Computed values

crystal; space group; system; method; remark; volume [Å³/atom]; experimental value
SrHF; F-43m, #216; -; LDA; -; 15.2; -
As2InB3N6; P3m1, #156; at 8 GPa; GFN1-xTB (tight binding); -; 10.7; -
FeTi2S2Se2; C2/m; at 20 GPa; GFN1-xTB (tight binding); doubtful: it relaxed to a cell whose proportions differ from the given one's by over 8%; 13.4; -
Ga2AsBr; R3m; -; rev-vdW-DF2; -; 28.3; -
BaPbSn2O6; Amm2, #38; +3% biaxial strain in the (001) plane; optB88-vdW; -; 15.3; -
Heusler Ni2MnSn; Fm-3m, #225; -; WC; -; 13.4; volume = 13.85 Å³/atom (diffraction)
Pb2TiSnO6; P4/mmm, #123; -; SevenNet-l3i5 (machine-learned potential); -; 13.3; -
NiGeAs; F-43m; -; LDA; -; 15.3; -
PtNiGeSi; Pm, #6; -; WC; -; 14.3; -
cubic perovskite SrNbO3; Pm-3m; -; PBEsol; -; 13.0; SrNbO3 (Pnma): volume = 13.07 Å³/atom (diffraction)
RuRhAl2; Pm, #6; -; r2SCAN; -; 13.2; -
ε-CoSi; -; -; RPBE; -; 11.2; -